First-principles data

1. AgCuIn2Se2Te2 in C2, #5, neutral Se self-interstitial, 32-atom cell, μ_i = μ_i(pure element): r²SCAN+SOC (remark: doubtful: it includes the strain energy of another functional's geometry) ΔE_f 1.15 eV
2. In2AlAs2Sb in Cm, #8, (010) slab, 4.3 Å thick film: HSE06 surface energy per unit area 0.43 J/m²
3. PdSnSe4, neutral Se vacancy (next to 2 Pd and 1 Sn) in a sheet, 36-atom cell, μ_i = μ_i(pure element): PBEsol ΔE_f 1.18 eV
4. Au7Al3 in P6_3mc, #186, Hg at the Al position, 1 in every 12 substituted: SevenNet-0 (machine-learned potential) substitution energy 0.97 eV
5. Ba2LaRuS3O3 in Fmm2, #42: HSE06 calculated band gap 0.73 eV
6. La2Pt3Zn2 in P2_1/m, #11, Li at the Zn position, 1 in every 8 substituted: HSE06 substitution energy 0.21 eV
7. L12 TaCo3: r2SCAN unit cell dimension a 3.601 angstrom [expt.: a = 3.67 Å (diffraction)]
8. ZrAu in P4/nmm, #129, (001) slab, 12.6 Å thick film: r2SCAN average nearest-neighbor distance ⟨d_NN⟩ 2.849 angstrom, slab thickness between the outermost nuclei 10.57 angstrom, minimum atomic pair distance r_min 2.809 angstrom